Calculated properties

Q: What does GGA-PBEsol give for a neutral Si-on-C antisite in Si2CGe [P-4m2] (32-atom cell, from the pure elements)?
A: The formation energy is -0.49 eV.

Q: What does PET-OMat-S (machine-learned potential) give for PVO4 [I-4]?
A: The volume is 18.0 Å³/atom.
In experiments on PVO4 (Cmcm), the volume is 10.65 Å³/atom (diffraction).

Task: estimate the GGA-PBEsol result for the (11-20) surface of BiFeO3 [R3c] (5.5 Å film) (remark: not the ground state).
Answer: work function 4.00 eV
Experiment gives BiFeO3 (R3c) a work function of 4.8 eV.

Task: estimate the r²SCAN+D3(BJ) result for a nanosheet of monoclinic Mo3W2S3Se7 [Cm, no. 8] (1-layer-thick film) (remark: doubtful).
Answer: ionization energy 5.67 eV

Task: estimate the RPBE+U result for a nanosheet of ordered CrI1.5Br1.5 (remark: doubtful).
Answer: electron affinity 5.04 eV

Q: What does PBE+D3(BJ) give for monoclinic ReWS2TeSe [Pm, no. 6]?
A: The volume is 19.4 Å³/atom.

Q: What does PBE0@PBE give for β-trigermanium tetranitride [P63/m, no. 176]?
A: The theoretical smallest direct gap is 4.370 eV.

Task: estimate the GGA-PBEsol result for HfZr2TiO8 [P2].
Answer: lattice constant a 5.561 Å, lattice constant b 5.570 Å, lattice constant c 5.875 Å and β of the conventional cell 118.1 °

Q: What does GGA-PBEsol give for the (110) surface of CoMn [Pm-3m] (9.9 Å film)?
A: The mean distance to the nearest neighbour is 2.376 Å, the distance between the film's outermost nuclei is 8.025 Å and the shortest distance between two atoms is 2.306 Å.

Task: estimate the LDA result for the (001) surface of SiGe [Pmma] (11.1 Å film, hydrogen-capped).
Answer: ionization energy 4.87 eV

Q: What does r²SCAN give for La2ScAlO6 [R-3]?
A: The theoretical band gap is 4.88 eV.

Task: estimate the GGA-PBEsol result for the (001) monoclinic NiCoGeSi surface [P21, no. 4] (thickness t = 9.0 Å).
Answer: surface energy 1.71 J/m2

Q: What does WC give for a (100)-oriented film of indium monobismuthide (InBi) (thickness ~12 Å, P replacing the outermost Bi atoms) (remark: doubtful)?
A: The density of states within about 0.2 eV of the Fermi level is 0.252 states/eV per atom.

Task: estimate the GGA-PBEsol result for the (010) orthorhombic PdPtGeSi surface [Pmc21, no. 26] (thickness t = 12.2 Å).
Answer: work function 4.36 eV

Q: What does HSE give for monoclinic MnMgS2 [Cm, no. 8] (remark: not the ground state)?
A: The net magnetic moment is 1.25 μB/atom.

Task: estimate the MS2 result for the (11-20) trigonal CdMgSSe surface [P3m1, no. 156] (thickness t = 10.4 Å).
Answer: ionization energy 6.04 eV

Task: estimate the r²SCAN result for a (001) slab of open-framework elemental silicon (Si24) (6.4-Å-thick slab passivated with hydrogen).
Answer: theoretical smallest direct gap 1.002 eV
Experimentally, bulk Si (Cmcm) has a smallest direct gap of 1.51 eV (single crystal, optical absorption).

Q: What does GGA-PBEsol give for the (111) fcc palladium surface (thickness t = 11.2 Å)?
A: The density of states within about 0.2 eV of the Fermi level is 2.216 states/eV per atom.

Q: What does GGA-PBE give for the v_As⁰ defect (site 3 of 5) in rhombohedral ordered Ga0.6Al0.4As [R3m, no. 160] (40-atom cell, μi = μi(pure element))?
A: The formation energy is 2.99 eV.

Task: estimate the SevenNet-0 (machine-learned potential) result for the (0001) surface of corundum-type In2O3 [R-3c] (4.9 Å film).
Answer: surface energy 1.02 J/m2

Q: What does revTPSS give for the Cd_In defect (site 4 of 4) in trigonal AlIn2Sb3 [P3m1, no. 156] (on 1 of 12 sublattice sites) (remark: doubtful: it includes the strain energy of another functional's geometry)?
A: The substitution energy is 0.42 eV.

Task: estimate the LDA result for the (11-20) surface of InAlAsSb [R3m] (3.9 Å film).
Answer: theoretical smallest direct gap 1.167 eV

Q: What does r²SCAN give for the O_H defect in fcc scandium(II) hydride (x_O = 6.25%)?
A: The density of states within about 0.4 eV of the Fermi level is 0.247 states/eV per atom.

Task: estimate the PBE+D3(BJ) result for a nanosheet of orthorhombic aluminum oxide chloride (AlOCl) [Pmmn, no. 59] (3 ML).
Answer: mean distance to the nearest neighbour 2.013 Å, height between the outermost atoms 20.75 Å and mean spacing of the layers 7.865 Å

Q: What does GGA-PBE give for the (100) matlockite-type SrFCl surface (thickness t = 6.2 Å)?
A: The ionization energy is 6.99 eV.

Q: What does PET-OMAD-S (machine-learned potential) give for the (11-20) surface of Cd2SSe [R-3m] (7.9 Å film)?
A: The surface energy is 0.58 J/m2.

Task: estimate the MEAM (force field) result for B2 CuPd [Pm-3m] (remark: doubtful: the cell and its end members may not have kept one structure).
Answer: energy of mixing from Pd and Cu in the Fm-3m structure -162.0 meV/atom

Task: estimate the GGA-PBEsol result for the (11-20) rhombohedral TaGe2Sb surface [R3m, no. 160] (thickness t = 7.3 Å).
Answer: density of states within about 0.2 eV of the Fermi level 0.451 states/eV per atom

Q: What does GGA-PBE give for a (110) slab of cubic caesium chloride (CsCl) [Pm-3m, no. 221] (thickness t = 16.8 Å) (remark: doubtful: it includes the strain energy of another functional's geometry)?
A: The surface energy is 0.09 J/m2.

Q: What does GGA-PBEsol give for the v_H⁰ defect in NaCl-type rubidium hydride (periodic cell with 32 atoms)?
A: The mean outward shift of the defect site's first shell of neighbours is 0.108 Å and the largest shift of a host atom is 0.108 Å.

Q: What does GGA-PBEsol give for the (11-20) trigonal Al3CuCo surface [P3m1, no. 156] (thickness t = 8.1 Å)?
A: The work function is 4.67 eV.

Q: What does PBE+D3(BJ) give for a sheet of 3R-MoSSe [R3m] (2 layers) (remark: doubtful)?
A: The electron affinity is 4.84 eV.